MoSeTe, 2D sheet by LDA (remark: doubtful) -> electron affinity (EA) 4.38 eV
AuAlSb4O12 (P2/m), -1.6% biaxial strain in the (010) plane by AM05 (remark: doubtful) -> electronic DOS in a window of about ±0.4 eV centered on the Fermi energy 0.098 states/eV per atom
mercury silver fluoride (Hg2AgF3) (P-3m1) by PBE -> E_form -1.10 eV/atom
WRu4Ir intermetallic (Amm2), ε_[100] = -3.6%, uniaxial by revTPSS -> calculated bandgap energy 0.00 eV
InLiS (P4/mmm) by PBEsol -> E_form -0.58 eV/atom
anatase-type ZrO2 by vdW-DF2 -> V/N 15.3 Å³/atom [experimental value: ZrO2 (P21/c): volume = 11.74 Å³/atom (diffraction)]
Zr2SeTe3 (P3m1) by LAK (remark: doubtful: it includes the strain energy of another functional's geometry) -> E_form -0.90 eV/atom
barium titanium lead oxide (Ba2TiPbO6) (Amm2), ε_[100] = -1.5%, uniaxial by r2SCAN+rVV10 (remark: doubtful) -> hole conductivity effective mass (directional harmonic mean) 0.594 m_e
lanthanum neodymium oxide (LaNdO3) (P3m1), +1.6% equibiaxial strain in (0001) by LDA -> net magnetic moment μ 0.60 μB per atom
Rb2NaSbCl6 (Fm-3m), on the lattice of Rb2CuSbCl6 by optB88-vdW -> electron band mass 0.55 m_e
Zr3Si3N8 (P-6) by PET-OMat-S (machine-learned potential) -> lowest zone-center optical phonon frequency (negative if imaginary) -112.5 1/cm
MnRuNiGe (F-43m) by PBEsol -> lowest zone-center optical phonon frequency (negative if imaginary) 176.7 1/cm
MnPtGa (P63/mmc), -1.6% biaxial strain in the (0001) plane by LDA -> lattice parameter along the a axis 4.191 Å, unit cell dimension c 5.321 Å, ρ_calc 13.12 g/cm^3, mean nearest-neighbour distance 2.500 Å, shortest Mn–neighbor distance in the first coordination shell 2.661 Å, first-shell Mn bond distance (max.) 2.761 Å [experimental value: unstrained MnPtGa (P63/mmc): a = 4.334, c = 5.583 Å (single crystal, 300 K, single-crystal X-ray diffraction)]
barium strontium titanium oxide (BaSrTi2O6) (Pm), ε_[010] = +2.25%, uniaxial by PBE (remark: doubtful: the cells may differ in a second way, such as a distortion that only some of them made, so their differences needn't come from the stated change) -> electron band mass 0.60 m_e
AuCu3Sn4 intermetallic (P2/m), -0.8% equibiaxial strain in (001) by PBE -> first-shell Au bond distance (max.) 2.865 Å, out-of-plane strain ε⊥ for the (001) orientation 1.189 %
molybdenum sulfide (MoS2), 2D sheet by PBE -> calculated bandgap energy 1.63 eV
cubic Cs3AlF6, +2% uniaxial deformation along [111], cell otherwise fixed by PBE -> electron band mass 0.45 m_e
NiCu5 intermetallic (P4/mmm) by PBE -> electronic DOS in a window of about ±0.2 eV centered on the Fermi energy 0.477 states/eV per atom
indium gallium nitride (InGaN2) (P3m1) by PBEsol -> bulk modulus B0 154 GPa
CdZnNI (R3m) by PET-OMat-S (machine-learned potential) -> elastic stiffness coefficient c11 99.74 GPa, elastic stiffness coefficient c12 45.05 GPa, elastic stiffness coefficient c13 12.91 GPa, elastic stiffness coefficient c33 36.03 GPa, elastic stiffness coefficient c44 -29.47 GPa
cesium silver oxide (Cs3AgO) (P63/mmc), -1% equibiaxial strain in (10-10) by HSE06@PBE -> calculated bandgap energy 2.55 eV
beta-Zr2N2S, +3% uniaxial deformation along [1-100], cell otherwise fixed by HSE06@PBE -> calculated bandgap energy 1.65 eV [experimental value: Zr2N2S (P63/mmc): optical gap = 2.9 eV (film, nanostructure, 99 nm, ellipsometry)]
barium hafnium titanium oxide (Ba3HfTi2O9) (Amm2), ε_[001] = +2%, uniaxial by PBE -> strain-induced change in total energy 2.334 meV per atom, uniaxial stress (tension positive) 2.820 GPa
vanadium nickel silicide (VNiSi) (F-43m) by PBE -> net magnetic moment μ 0.30 μB per atom
HfTiGe2Si2 (F222) by PBE -> ρ_calc 7.322 g/cm^3, mean nearest-neighbour distance 2.643 Å, lattice parameter along the a axis 5.057 Å, b 8.643 Å, unit cell dimension c 8.878 Å, average distance from the Hf site to its 10 nearest neighbors 2.808 Å
platinum palladium nickel silicide (Pt5Pd2NiSi8) (Pm), +2.4% uniaxial deformation along [010], cell otherwise fixed by r2SCAN -> electronic DOS in a window of about ±0.4 eV centered on the Fermi energy 0.264 states/eV per atom
PtSn4 intermetallic (Ccce), ε_[001] = -1.5%, uniaxial by r2SCAN -> V/N 23.8 Å³/atom [experimental value: unstrained PtSn4 (Ccce): volume = 23.39 Å³/atom (diffraction)]
barium oxide (BaO) (P4/nmm) by rev-vdW-DF2 (remark: doubtful) -> hole conductivity effective mass (directional harmonic mean) 1.665 m_e
Zr4AgCu intermetallic (C2/m) by PET-OMAD-S (machine-learned potential) -> G_Hill 34.62 GPa, Young's modulus (Voigt–Reuss–Hill average) 93.66 GPa, VRH Poisson's ratio 0.353, speed of sound (longitudinal, polycrystalline) 4.493 km/s, vt (polycrystal) 2.143 km/s, θD from elastic constants 265.7 K
MoO3-II (P21/m), ε_[010] = -0.8%, uniaxial by r2SCAN+rVV10 -> V/N 12.4 Å³/atom [experimental value: unstrained MoO3 (Pnma): volume = 12.69 Å³/atom (diffraction)]
lanthanum tantalum oxide (LaTaO4) (P-4m2) by PBEsol -> V/N 12.3 Å³/atom [experimental value: LaTaO4 (Cmc21): volume = 13.61 Å³/atom (diffraction)]
NaGa4 (I4/mmm), -0.5% uniaxial strain along [001] by AM05 -> V/N 19.8 Å³/atom [experimental value: unstrained NaGa4 (I4/mmm): volume = 20.17 Å³/atom (diffraction)]